Computed values

[GFN1-xTB (tight binding)] Ga3ScO6 (space group Cm, No. 8), biaxial ε∥ = -1.2%, (001) plane: volume = 11 Å³/atom
[DFT (LDA)] InBPAs (space group R3m, No. 160): volume = 19 Å³/atom
[HSE06@PBE] B6P (space group R-3m, No. 166): calculated smallest direct gap = 3.478 eV
[DFT-PBEsol] MgSiO3 (space group R32) (remark: without LO-TO splitting): highest zone-center phonon frequency = 817 cm-1; vs experiment: MgSiO3 (R-3): highest zone-centre phonon 802 cm⁻¹ (powder, 293 K, Raman spectroscopy)
[DFT-r2SCAN] Mo4SSe7 (space group P3m1) (remark: doubtful: it includes the strain energy of another functional's geometry): formation energy = -0.8 eV/atom
[DFT-PBEsol] LuHf2Zr (space group Pmm2): density of states within about 0.2 eV of the Fermi level = 0.779 states/eV per atom, mean Fermi velocity = 2.864 10⁵ m/s
[DFT (LDA)] WReS4, sheet, +1% uniaxial strain in its plane, at right angles to a shortest lattice vector: density of states within about 0.2 eV of the Fermi level = 0.443 states/eV per atom, energy relative to the unstrained cell = 0.518 meV/atom, uniaxial stress, positive in tension = 0.947 N/m
[AM05] Mn5Co3N2 (space group Pmm2, No. 25), [010], [100] shear strain component = +2.4% (remark: doubtful): density of states within about 0.2 eV of the Fermi level = 0.768 states/eV per atom, spin polarisation near the Fermi level = 29.11 %, largest spin moment on one atom = 3.258 μB
[HSE06@PBE] Ga2AlAs3 (space group Cm, No. 8), [100] axis strained by -1.5%, remaining dimensions unchanged: calculated smallest direct gap = 1.207 eV
[DFT-PBE] H2NiSO5 (space group C2/c, No. 15): net magnetic moment = 0.2 μB/atom
[PBEsol+U] cubic perovskite SrTiO3, uniaxial strain ∥ [001]: +1.5%: energy relative to the unstrained cell = 2.287 meV/atom, uniaxial stress, positive in tension = 4.282 GPa
[PBE+D3(BJ)] PtSn2S6 (space group P-3m1): mean electron effective mass = 0.41 m_e
[revTPSS] Sr2BiNbO6 (space group Pmm2): calculated band gap = 1.4 eV
[DFT-r2SCAN] LuPtCu4 (space group F-43m, No. 216): calculated band gap = 0.0 eV
[DFT-r2SCAN] Al2ZrO5 (space group Cmcm), +1.12% shear strain between [100] and [001]: mean distance to the nearest neighbour = 1.882 Å, shortest distance from Zr to its first shell of neighbours = 2.000 Å, longest distance from Zr to its first shell of neighbours = 2.275 Å
[DFT-PBE] Ir2NiSi6 (space group P-3m1, No. 164): density of states within about 0.2 eV of the Fermi level = 0.249 states/eV per atom
[HSE06@PBE] ferroelectric LiNbO3: calculated band gap = 5.5 eV; vs experiment: band gap 3.88 eV (UV absorption edge)
[DFT-PBE] CrNbF6 (space group I4/mmm, No. 139), biaxial ε∥ = +1.5%, (001) plane: volume = 18 Å³/atom; vs experiment: unstrained CrNbF6 (I4/mmm): volume 16.22 Å³/atom (293 K, diffraction)
[PBEsol+D3] CuGaBS4 (space group I-4, No. 82): calculated band gap = 0.0 eV
[DFT-PBEsol] NiTi2S2Se2 (space group Cm): formation energy = -1.1 eV/atom
[Stillinger-Weber (force field)] cubic GaN, biaxial ε∥ = +1.2%, (001) plane: energy relative to the unstrained cell = 3.326 meV/atom, mean in-plane stress, positive in tension = 3.833 GPa
[DFT-PBEsol] lithium niobite (LiNbO2), +2% biaxial (11-20) strain at constant perpendicular cell length: mean electron effective mass = 1.40 m_e
[SevenNet-l3i5 (machine-learned potential)] InGaAl2O6 (space group Cm, No. 8): bulk modulus = 154 GPa
[AM05] GeSi3O8 (space group P3, No. 143): volume = 16 Å³/atom
[LDA (VWN)] CsPbI3 (space group Pm-3m, No. 221), pressurized to 2 GPa: calculated smallest direct gap = 1.048 eV
[PET-OMat-S (machine-learned potential)] GaP, biaxial ε∥ = -3%, (001) plane: lowest optical phonon at the zone centre (negative if imaginary) = 356.9 cm⁻¹
[revPBE+D3(BJ)] SnCdO2 (space group P4mm, No. 99): calculated smallest direct gap = 1.160 eV
[SevenNet-0 (machine-learned potential)] Li3Te4TaO12 (space group P1, No. 1): volume = 15 Å³/atom
[DFT-PBEsol] HfNb3O8 (space group Cmmm, No. 65): lattice constant a = 6.825 Å, lattice constant b = 6.902 Å, lattice constant c = 6.046 Å, density = 6.824 g/cm³, mean distance to the nearest neighbour = 2.033 Å
[SevenNet-0+D3(BJ) (machine-learned potential)] BiSb3SeTe5 (space group Cm): bulk modulus = 43 GPa
[DFT-r2SCAN] FeS (space group F-43m): calculated band gap = 0.0 eV; vs experiment: FeS (hexagonal troilite, P-62c): band gap 0.04 eV
[DFT-PBEsol] Ba2PbWO6 (space group I4/m, No. 87): density = 7.993 g/cm³, mean distance to the nearest neighbour = 2.138 Å, lattice constant a = 6.008 Å, lattice constant c = 8.767 Å, mean distance from the Pb site to its 6 nearest neighbours = 2.462 Å